compound & space group & system & functional & result & experiment \\
\hline
ordered Ga₀.₇₅Al₀.₂₅N & Amm2, orthorhombic & neutral vacant N site (Va_N) (next to 4 Ga), 32-atom cell, μ_i = μ_i(pure element) & PBEsol & formation energy 3.7 eV & - \\
BiSbTe₃ & - & two-dimensional structure, in-plane strain ε_xx = ε_yy = +0.8% & WC & EA 4.5 eV & - \\
ordered Na₀.₅Li₀.₅Ta₀.₅Nb₀.₅O₃ & C2, monoclinic & neutral vacant O site (Va_O) (site 2 of 3), 30-atom cell, μ_i = μ_i(pure element) & PBE & formation energy 5.7 eV & - \\
EuB₆ & Pm3̄m, cubic & - & PBEsol & cell volume per atom 10 Å³ per atom & volume = 10.51 Å³/atom (diffraction) \\
ordered Ta₀.₅Nb₀.₅Se₀.₇₅S₀.₂₅Te & - & two-dimensional structure & PBE & calculated bandgap energy 0.0 eV & - \\
ZrNbN₂ & P6̄m2, hexagonal & - & r2SCAN & ΔH_f -1.6 eV per atom & - \\
L12 PtNi₃(111) & Pm3̄m, cubic & film thickness 8.4 Å & PW91 & average DOS within approximately ±0.2 eV of the Fermi level 1.662 states/eV per atom; spin polarization near the Fermi level -79.70 %; maximum site-projected spin moment 0.793 μB & - \\
ordered GaP₀.₅As₀.₅(100) & P4̄m2, tetragonal & film thickness 17.7 Å & HSE06@PBE & calculated minimum direct band gap 1.964 eV & GaP0.5As0.5 (alloy, F-43m): smallest direct gap = 2.04 eV (polycrystal, 1e+17 carriers per cm³, 300 K, electroreflectance) \\